DFT results

## Ga<sub>2</sub>AlSbAs<sub>2</sub> [Imm2], (100) surface plane, 4.1 Å slab
RPBE results
VBM depth below vacuum: 4.73 eV

## SnSi<sub>2</sub> [Cm], Ga<sub>Sn</sub> defect (site 3 of 4), site fraction 1/12
r²SCAN results
substitution energy E<sub>sub</sub>: -0.24 eV

## HfSiO<sub>4</sub> [Cmmm], (010) surface plane, 9.8 Å slab
revPBE results
remark: doubtful: it includes the strain energy of another functional's geometry
surface formation energy: 1.18 J m⁻²

## Fe<sub>2</sub>RuCo<sub>3</sub>Ni<sub>6</sub> [Cm]
GGA-PBEsol results
crystal density: 9.589 g/cm3
nearest-neighbor distance averaged over all atoms: 2.451 Å
unit cell dimension a: 4.280 Å
b-axis lattice constant: 7.417 Å
cell parameter along the c axis: 8.217 Å
β angle of the conventional unit cell: 100.0 degrees

## YSc<sub>2</sub>N<sub>3</sub> [Immm], (010) surface plane, 9.4 Å slab
GLLB-SC results
computed band gap E<sub>g</sub>: 1.53 eV

## HfSeTe [P3m1], 2D form, N = 3 layers
DFT-LDA results
remark: doubtful
WF: 5.04 eV

## BN [P-6m2], sheet, 1 layer
DFT-LDA results
remark: doubtful
effective mass of electrons: 0.88 m0

## ordered In<sub>0.5</sub>GaAl<sub>0.5</sub>O<sub>3</sub> [R3], Mg<sub>Al</sub> defect, site fraction 1/4
PET-OMat-S (machine-learned potential) results
substitution energy E<sub>sub</sub>: 1.89 eV

## Sc3InAlN5 [I4mm], (110) surface, 8.8 Å film
RPBE results
VBM depth below vacuum: 3.40 eV

## ordered In<sub>0.5</sub>Ga<sub>0.5</sub>S<sub>0.5</sub>Se<sub>0.5</sub> [R3m], Pb<sub>In</sub> defect, site fraction 1/7
PBE+D3(BJ) results
unit cell dimension a: 3.843 Å
cell parameter along the c axis: 24.04 Å
average of the 4 shortest interatomic distances from the doping site: 2.738 Å
change in average atomic volume: 1.509 %

## AlGa<sub>2</sub>As<sub>3</sub> [Cmc2<sub>1</sub>], (010) surface plane, 3.5 Å slab
PET-MAD-S 1.6+D3(BJ) (machine-learned potential) results
surface formation energy: 0.64 J m⁻²

## InGaAs2 [P3m1], Zn substituting for Ga, under -1.5% of biaxial strain in the (0001) plane, 1 in 9
WC results
computed electronic gap between occupied and empty levels: 0.000 eV

## PbSnSe<sub>2</sub> [P4/nmm], (100) surface plane, 6.5 Å slab
GGA-PBEsol results
computed minimum direct band gap: 1.015 eV

## VSnS<sub>3</sub>Se [Cm]
DFT-LDA results
net magnetization: 0.10 μB/atom

## MnPd [Pm-3m]
DFT-LDA results
remark: doubtful
N(E) within ~0.4 eV of E<sub>F</sub>: 0.626 states/eV per atom

## alpha-ZrSi [Pnma], (010) surface plane, 9.4 Å slab
GGA-PBEsol results
nearest-neighbor distance averaged over all atoms: 2.547 Å
film thickness measured between the outermost atomic centers: 7.650 Å
min. internuclear distance: 2.400 Å

## GaAl<sub>5</sub>N<sub>6</sub>, thin (10-10)-oriented layer, ~9 Å thick ({11-20} of the parent hexagonal lattice), outermost Al replaced by In
HSE results
computed minimum direct band gap: 2.202 eV

## BaZnAsF [P4/nmm]
SevenNet-l3i5 (machine-learned potential) results
formation energy: -1.91 eV atom⁻¹

## TiW [P2<sub>1</sub>/m], (001) surface plane, 20.5 Å slab
GGA-PBEsol results
N(E) within ~0.2 eV of E<sub>F</sub>: 1.277 states/eV per atom

## η2-AlCu [C2/m], (100) surface, 15.9 Å film
GGA-PBE results
nearest-neighbor distance averaged over all atoms: 2.470 Å
film thickness measured between the outermost atomic centers: 14.56 Å
min. internuclear distance: 2.359 Å

## In3Ga3Sb2As4 [Cm]
optB88-vdW results
remark: doubtful: it includes the strain energy of another functional's geometry
formation energy: -0.17 eV atom⁻¹

## TiGeO4 [Cmmm], (100) surface, 6.4 Å film
MACE-MPA-0 (machine-learned potential) results
surface formation energy: 0.35 J m⁻²

## ordered ZrSi<sub>0.5</sub>Ge<sub>0.5</sub> [Pmn2<sub>1</sub>], (100) surface plane, 3.8 Å slab
GGA-PBEsol results
N(E) within ~0.2 eV of E<sub>F</sub>: 0.679 states/eV per atom

## ordered Ba<sub>0.5</sub>Sr<sub>0.5</sub>Zr<sub>0.5</sub>Ti<sub>0.5</sub>O<sub>3</sub> [Pmmm]
GGA-PBE results
incompressibility: 158 GPa

## ordered GeSe<sub>0.5</sub>Te<sub>0.5</sub> [Cm], Sb<sub>Te</sub> defect, 11.1% Sb doping
GGA-PBEsol results
average of the 6 shortest interatomic distances from the doping site: 2.872 Å

## AlIn2GaP4 [P-42m]
r²SCAN results
crystal density: 4.083 g/cm3
nearest-neighbor distance averaged over all atoms: 2.424 Å
unit cell dimension a: 5.666 Å
cell parameter along the c axis: 5.704 Å
average distance between P and its 4 nearest neighbours: 2.461 Å

## ordered In<sub>0.6</sub>Ga<sub>0.2</sub>Al<sub>0.2</sub>P<sub>0.2</sub>As<sub>0.8</sub> [Cm]
LAK results
remark: doubtful: it includes the strain energy of another functional's geometry
formation energy: -0.47 eV atom⁻¹

## MoReS4 [Pm], sheet, 2 layers
PBE+D3(BJ) results
WF: 4.39 eV

## monoclinic SrCrO<sub>4</sub>
GGA-PBEsol results
unit cell dimension a: 6.681 Å
b-axis lattice constant: 7.365 Å
cell parameter along the c axis: 8.538 Å
β angle of the conventional unit cell: 126.3 degrees
measured: a = 7.065, b = 7.376, c = 6.741 Å (monazite-type, P21/n setting, powder XRD, on the paper's own axes)

## Ta3GeSi5 [C2], neutral Ta vacancy (10-fold site), 27-atom cell
GGA-PBE results
average outward movement of the atoms coordinating the defect site: -0.069 Å
maximum change in position of a host atom: 0.148 Å

## ordered LaIn<sub>0.5</sub>Ga<sub>5.5</sub> [Cm]
GGA-PBEsol results
remark: doubtful
N(E) within ~0.4 eV of E<sub>F</sub>: 0.186 states/eV per atom

## ordered Hf<sub>0.25</sub>Ti<sub>0.75</sub>O<sub>2</sub> [Cmmm], Nb<sub>Ti</sub> defect (site 1 of 2), site fraction 1/6
GGA-PBEsol results
computed width of the largest electronic gap close to E<sub>F</sub>: 2.020 eV
computed electronic gap between occupied and empty levels: 0.000 eV